Calculated properties

Q: What does DFT (PBEsol) give for CrWMn2Rh12 in I4/mmm?
A: The cell volume per atom is 13.4 Å^3/atom.

Q: What does DFT (PBEsol) give for fergusonite lutetium niobate (+4.5% (001) biaxial strain)?
A: The a-axis lattice constant is 7.259 angstrom, the b is 11.26 angstrom, the unit-cell parameter c is 5.106 angstrom, the ρ_calc is 7.709 g/cm3, the average nearest-neighbor distance is 1.927 angstrom and the min. Lu–1NN distance is 2.246 angstrom.
Experimentally, LuNbO4 (C2/c) has a = 6.981, b = 10.827, c = 5.041 Å (single crystal, single-crystal X-ray diffraction, on the paper's own axes).

Q: What does PET-OMat-S (machine-learned potential) give for BaPbAu2As2 in P-3m1?
A: The cell volume per atom is 26.3 Å^3/atom.

Task: estimate the DFT (PBEsol) result for HfO2 in P42/nmc (+3% shear strain between [001] and [110]).
Answer: strain energy per atom 1.014 meV/atom and shear stress σs 1.105 GPa

Q: What does rev-vdW-DF2 give for Ge2Bi2S2Te3 in R3m?
A: The cell volume per atom is 28.6 Å^3/atom.

Q: What does PBEsol+DMFT give for Ti4Ir2Co4NiPtAl4 in I-42m (uniaxial strain ∥ [001]: +2%, transverse dimensions constant)?
A: The largest long-lived d-shell local moment in the paramagnetic state is 0.758 Bohr magnetons, the largest unscreened (instantaneous) d-shell local moment is 1.562 Bohr magnetons and the effective mass enhancement is 2.200.

Task: estimate the hybrid DFT (HSE06) result for PtCu2Al4 in C2/m.
Answer: cell volume per atom 14.3 Å^3/atom

Q: What does DFT (r2SCAN) give for Ba3SrSn2O8 in Amm2?
A: The cell volume per atom is 16.1 Å^3/atom.